First-principles data

With CHGNet 0.3.0 (machine-learned potential), we obtain for Pd2In3 (space group P-3m1) (-2.4% biaxial strain in the (0001) plane) an energy relative to the unstrained cell of 3.492 meV/atom and a mean in-plane stress, positive in tension of -1.260 GPa.
Calculations on tetragonal CrRaS2 (space group P4/nmm, tetragonal) (+1.5% biaxial strain parallel to (001)) with LDA yield a net magnetic moment of 0.97 μB per atom.
Calculations on UBi (space group Pm-3m) with GGA-PBEsol (remark: without LO-TO splitting) yield a highest zone-center phonon frequency of 106 cm⁻¹.
With GGA-PBEsol, we obtain for hexagonal C2Ta4TlZn (space group P-6m2, hexagonal) a formation energy of -0.37 eV per atom.
Calculations on Sr2TaNO3 (space group Immm) (-1.5% biaxial strain in the (001) plane) with RS-DDH yield a theoretical smallest direct gap of 1.764 eV.
With HSE, we obtain for stannite-type Cu2SiTe4Zn (+2.4% biaxial strain parallel to (001)) a theoretical band gap of 0.99 eV. In the lab, unstrained Cu2SiTe4Zn (tetragonal, I-42m) shows a band gap of 1.47 eV.
With PBEsol+SOC, we obtain for tetragonal AgCo2Cu3 (space group P4/mmm, tetragonal) a density of states within about 0.2 eV of the Fermi level of 0.952 states/eV per atom, a largest spin moment on one atom of 1.661 μB and a largest orbital moment on one atom, in size of 0.108 μB.
With r²SCAN+rVV10, we obtain for C10H4Br2N4S4 (space group P21/c) (at 2 GPa) a theoretical band gap of 1.33 eV.
Calculations on tetragonal CaPd2Pt (space group P4/mmm, tetragonal) with HSE yield an elastic constant C13 of 101.4 GPa, an elastic constant C33 of 152.0 GPa, an elastic constant C44 of 67.09 GPa, a Poisson's ratio (Hill average) of 0.332, a longitudinal speed of sound in a polycrystal of 4.051 km/s and a transverse speed of sound in a polycrystal of 2.032 km/s.
With BEEF-vdW, we obtain for cubic CrFeV2 (space group Fm-3m, cubic) a volume of 12.0 Å³ per atom.
Calculations on tetragonal AuBr3Cs perovskite (-2.4% biaxial strain parallel to (001)) with r²SCAN yield a strain normal to the (001) plane of 0.784 %.
Calculations on rhombohedral Al3GaHf2 (space group R-3m, rhombohedral) with r²SCAN yield a formation energy of -0.51 eV per atom.
Calculations on tetragonal CSi (space group P-4m2, tetragonal) ((001) plane strained biaxially by +1%, remaining dimensions unchanged) with GGA-PBEsol yield a density of states within about 0.2 eV of the Fermi level of 0.256 states/eV per atom.
Calculations on rhombohedral N8Sn3Y5 (space group R-3m, rhombohedral) with GGA-PBEsol yield a theoretical band gap of 0.00 eV.
With r²SCAN, we obtain for rhombohedral C2CaCdO6 (space group R-3, rhombohedral) (remark: without LO-TO splitting) a highest zone-center phonon frequency of 1423 cm⁻¹.
Calculations on cubic Co2Ta (space group Fd-3m, cubic) (uniaxial [111] strain of -4.5%) with PBEsol+DMFT yield a largest lasting moment of a d shell in the paramagnet of 0.297 μB, a largest instantaneous moment of a d shell of 1.478 μB and a mass enhancement of the quasiparticles of 1.364.
With HSE, we obtain for hexagonal Ru2YZn3 (space group P6/mmm, hexagonal) a density of states within about 0.2 eV of the Fermi level of 0.611 states/eV per atom, a shear modulus (Hill average) of 30.42 GPa, a Young's modulus (Hill average) of 84.75 GPa, an elastic constant C11 of 151.0 GPa, an elastic constant C12 of 132.0 GPa and an elastic constant C13 of 93.03 GPa.
Calculations on Y3Sc2In2N7 (space group I4/mmm) with PET-OMat-S+D3(BJ) (machine-learned potential) yield a lowest optical phonon at the zone centre (negative if imaginary) of 66.97 cm⁻¹.
Calculations on Ga2Al4AsBi5 (space group P3m1) with PET-OMAD-S (machine-learned potential) yield a lowest optical phonon at the zone centre (negative if imaginary) of 21.54 cm⁻¹.
Calculations on tetragonal CaCuRuSi2 (space group I-4m2, tetragonal) with WC+SOC yield a density of states within about 0.2 eV of the Fermi level of 0.549 states/eV per atom.
Calculations on triclinic C16H10ZnN4O2 (space group P-1, triclinic) with r²SCAN+D3(BJ) yield a volume of 9.7 Å³ per atom.
Calculations on orthorhombic Al5Co2Ni2Rh (space group Amm2, orthorhombic) (+1% biaxial strain parallel to (010)) with TM yield a density of states within about 0.2 eV of the Fermi level of 0.544 states/eV per atom.
With PET-OMat-S (machine-learned potential), we obtain for CuAu-ordered CuInS2 (space group P-4m2) a bulk modulus of 65 GPa. Experimentally, CuInS2 (I-42d) has a bulk modulus of 75 GPa.
Calculations on Fe2TeS6 (space group P42/mnm) with r²SCAN yield a density of states within about 0.4 eV of the Fermi level of 0.430 states/eV per atom, a spin polarisation near the Fermi level of 12.92 % and a largest spin moment on one atom of 2.767 μB.
With r²SCAN, we obtain for rhombohedral Pb3Se2Te3Zn2 (space group R3m, rhombohedral) a theoretical smallest direct gap of 1.026 eV.
With r²SCAN+rVV10, we obtain for 1T-SiTe2 (space group P-3m1) (-1.5% uniaxial strain along [11-20]) a theoretical band gap of 0.00 eV.
With LDA, we obtain for tetragonal Co8Sn (space group I4/mmm, tetragonal) (spin-paired calculation) (remark: doubtful: it includes the strain energy of another functional's geometry) an energy relative to the ferromagnetic start of 107.8 meV per Co atom.
With GGA-PBEsol, we obtain for cubic NiReSn (space group F-43m, cubic) (in the unit cell of MnNiSn) an elastic constant C12 of 161.1 GPa, an elastic constant C44 of 52.38 GPa, a largest spin moment on one atom of 1.558 μB, a Poisson's ratio (Hill average) of 0.373, a longitudinal speed of sound in a polycrystal of 4.718 km/s and a transverse speed of sound in a polycrystal of 2.122 km/s.
With PBEsol+DMFT, we obtain for A15 AlMo3 (space group Pm-3n, cubic) (+0.75% biaxial strain parallel to (111)) a largest lasting moment of a d shell in the paramagnet of 0.062 μB, a largest instantaneous moment of a d shell of 1.759 μB and a mass enhancement of the quasiparticles of 1.103.
Calculations on CuNiV2O7 (space group C2) with PBE+U yield a formation energy of -1.89 eV per atom.
With PET-OMat-S (machine-learned potential), we obtain for monoclinic MgMoO6Pb2 (space group C2/m, monoclinic) a lowest optical phonon at the zone centre (negative if imaginary) of 27.37 cm⁻¹.
With TM, we obtain for ZnPt4Ni2Pd2 (space group Imm2) (remark: doubtful: it includes the strain energy of another functional's geometry) a formation energy of -0.15 eV per atom.